Computed values

- CdZnTe2 in P-4m2, -3% biaxial strain in the (001) plane: PW91 volume per atom 31.5 Å³/atom
- Al2 In1 N5 Sc2 in #166, +1% uniaxial strain along [0001]: PBE volume per atom 10.8 Å³/atom
- protoenstatite (magnesium metasilicate): PBE volume per atom 11.1 Å³/atom [lab value: volume 10.75 Å³/atom (diffraction)]
- As2 Pb1 Si1 in #160: revPBE+D3(BJ) volume per atom 27.3 Å³/atom
- Ta3 W2 in #69: EAM (force field) volume per atom 17.0 Å³/atom
- Ge1 N4 Si2 in #11, -1.6% biaxial strain in the (001) plane: PBE volume per atom 11.0 Å³/atom
- Ge1 Hf1 S5 Se5 Sn3 in #156: PBE+D3(BJ) volume per atom 23.0 Å³/atom
- Ga2 Li1 Pd1 in #225, +1.6% biaxial strain in the (001) plane: PBEsol volume per atom 14.3 Å³/atom [lab value: unstrained Ga2 Li1 Pd1 (Fm-3m): volume 13.87 Å³/atom (diffraction)]
- Si1 Sn1 in #51, -1.6% biaxial strain in the (001) plane: GFN1-xTB (tight binding) volume per atom 26.6 Å³/atom
- beta-cristobalite silicon(IV) oxide in #122: BKS (force field) (remark: doubtful) volume per atom 16.9 Å³/atom [lab value: SiO2 (P3221): volume 13.03 Å³/atom (diffraction)]
- sodium bismuth disulfide in #141: MACE-MPA-0 (machine-learned potential) volume per atom 24.0 Å³/atom
- gallium sesquiselenide in #178, at 1.5 GPa: PBEsol volume per atom 23.6 Å³/atom [lab value: Ga2Se3 (Cc) at ambient pressure: volume 24.56 Å³/atom (diffraction)]
- CuTlO2 in R-3m: PET-MAD-S 1.6 (machine-learned potential) volume per atom 12.2 Å³/atom
- Ge1 Sb2 Se4 in #166: LDA volume per atom 23.9 Å³/atom
- C5 Si4 Sn1 in #160: LDA volume per atom 11.2 Å³/atom
- lead zirconate titanate 50/50 in #38: PBEsol volume per atom 13.5 Å³/atom
- diantimony trioxide in #164: revTPSS volume per atom 13.9 Å³/atom [lab value: Sb2O3 (Fd-3m): volume 17.34 Å³/atom (diffraction)]
- rock salt scandium monoantimonide in #225: r2SCAN volume per atom 25.5 Å³/atom [lab value: volume 25.05 Å³/atom (diffraction)]
- K4 S4 Sn1 in #215: PBEsol+D3(BJ) volume per atom 27.8 Å³/atom
- Cu2 K1 Nb1 Se4 in #40, at 1 GPa: PET-OMat-S (machine-learned potential) volume per atom 25.6 Å³/atom [lab value: Cu2 K1 Nb1 Se4 (Ama2) at ambient pressure: volume 25.42 Å³/atom (diffraction)]
- Al5 Co1 Cu1 in #8: r2SCAN volume per atom 14.1 Å³/atom
- rock-salt AgCl in Fm-3m, -1% biaxial strain in the (111) plane: MACE-MPA-0 (machine-learned potential) volume per atom 22.2 Å³/atom [lab value: unstrained AgCl (Fm-3m): volume 21.33 Å³/atom (diffraction)]
- Mn1 Se3 Sn1 in #146: PBE volume per atom 24.7 Å³/atom
- rock salt hafnium(IV) carbide in #225: PBEsol volume per atom 12.2 Å³/atom